DFT results

1. K2CoBr4 (No. 11): r2SCAN+U volume per atom 33.6 Å^3/atom
2. Th2ZrH6 (No. 139): r2SCAN+rVV10 net spin moment 0.00 μB/atom
3. AgInF4 (No. 141): HSE06 calculated band gap 2.26 eV
4. Mn4Co4C (I4/mmm): r2SCAN net spin moment 1.98 μB/atom
5. Rb2ThF6 (No. 189): r2SCAN+rVV10 density ρ 5.63 g/cm3, decomposition energy (negative if stable) -31 meV atom⁻¹, energy of cohesion 5.40 eV per atom
6. VCrRh6 (No. 59): r2SCAN largest atomic magnetic moment 2.58 Bohr magnetons, spontaneous magnetization 0.00 T, absolute spin polarisation at the Fermi level 0.0 %, lowest energy among non-FM spin configurations, referenced to FM -68 meV per magnetic atom
7. BaMnGe (No. 129): r2SCAN volume per atom 26.9 Å^3/atom [measured: volume 26.73 Å³/atom (diffraction)]
8. LaBiO2Te (No. 63): HSE06+D3 net spin moment 0.00 μB/atom
9. SrNi2O4Br (No. 11): r2SCAN density ρ 4.52 g/cm3, decomposition energy (negative if stable) -18 meV atom⁻¹, energy of cohesion 4.57 eV per atom
10. AgCrSe2 (No. 186): HSE06 calculated band gap 0.91 eV [measured: AgCrSe2 (ordered layered phase, R3m): band gap 0.5 eV (single crystal, optical conductivity from reflectivity)]
11. LaBeSiSb (No. 129): r2SCAN+rVV10 net spin moment 0.00 μB/atom
12. Co2Mn3F10 (C2/m): r2SCAN+U largest atomic magnetic moment 4.27 Bohr magnetons, spontaneous magnetization 0.57 T, lowest energy among non-FM spin configurations, referenced to FM -24 meV per magnetic atom
13. α-CsSO2F: r2SCAN calculated band gap 4.99 eV
14. SrY2O4 (Pnma): r2SCAN net spin moment 0.00 μB/atom
15. Be3(SO4)2Cl2 (No. 82): HSE06 net spin moment 0.00 μB/atom
16. BeCr12GeO21 (No. 146): HSE06 calculated band gap 4.05 eV